half-Heusler NbIrGe (No. 216) / DFT (r2SCAN) / formation energy -0.73 eV per atom
trigonal HgAl4 (No. 147) / DFT (r2SCAN) / volume 17.8 Å³ per atom
tetragonal Pb26CrSe27 (No. 139) / HSEsol (remark: the magnetic order is undecided) / largest atomic moment 3.66 μB / magnetisation 0.03 T
tetragonal Ca4Sn9Te13 (No. 87) / DFT (r2SCAN) / formation energy -0.76 eV per atom
cubic Rb3NbO4 (No. 198), (1 1 0) surface / DFT (r2SCAN) / surface energy 0.27 J/m²
rhombohedral CsPrTe2 (No. 166) / hybrid DFT (HSE06) (remark: 4f levels left out) / calculated least direct gap 2.61 eV
rhombohedral ScHfVAl3 (No. 160) / DFT (r2SCAN) / density 5.55 g/cm³ / energy above competing phases 16 meV/atom / cohesive energy 4.77 eV/atom / states at Fermi level 0.49 per eV per atom
rhombohedral CeHf6N9 (No. 148) / DFT-PBEsol / formation energy -1.67 eV per atom
orthorhombic BeIn2O4 (No. 62) / DFT (r2SCAN) / bulk modulus 178 GPa
orthorhombic HfTi2N2 (No. 71) / DFT (r2SCAN) / formation energy -1.68 eV per atom
trigonal AgPH2 (No. 152) / hybrid DFT (HSE06) / calculated band gap 3.51 eV
Pr3Tm2Ru2 (C2/c), (111) surface / DFT (r2SCAN) / work function 2.62 eV
Sr2Be2O3Te (P-6) / hybrid DFT (HSE06) / formation energy -2.60 eV per atom
orthorhombic KOH (No. 63) / DFT (r2SCAN) / volume 14.6 Å³ per atom [experimental value: KOH (P21/c): volume 14.04 Å³/atom (diffraction)]
orthorhombic CaNb2Se4 (No. 60) / DFT (r2SCAN) / volume 22.7 Å³ per atom
trigonal Ta6BCN (No. 149), (0001) surface / DFT (r2SCAN) / work function 4.91 eV
orthorhombic WMoS4 (No. 51) / r2SCAN+rVV10 / formation energy -0.96 eV per atom
cubic ScZr3N4 (No. 221) / DFT (r2SCAN) / formation energy -2.02 eV per atom
rhombohedral Sc2NCl2 (No. 166) / r2SCAN+rVV10 / exfoliation energy 16.7 meV/Å²
AlB2-type HfB2 (P6/mmm) / DFT (r2SCAN) / volume 9.9 Å³ per atom [experimental value: volume 9.90 Å³/atom (diffraction)]
monoclinic Zn2InGaAl2Sn2N8 (No. 7) / r2SCAN+rVV10 / shear modulus 84 GPa / Young's modulus 216 GPa
NaNi6In13 (I-4m2), (112) surface / DFT (r2SCAN) (remark: on the NaIn3 side of (112), C next to Ni, O to In and Na) / barrier to splitting gaseous CO2 in r2SCAN 0.04 eV / barrier to splitting adsorbed CO2 in r2SCAN 0.51 eV / transition-state energy for splitting CO2 in r2SCAN 0.04 eV / energy of CO2's fragments side by side in r2SCAN -0.74 eV
orthorhombic HfTi3O8 (No. 21), (1 0 1) surface / r2SCAN+rVV10 / surface energy 1.01 J/m²
In2(CO3)3 (R-3c) / QSGW with the vertex / band gap by QSGW with the vertex 7.97 eV / least direct gap by QSGW with the vertex 8.02 eV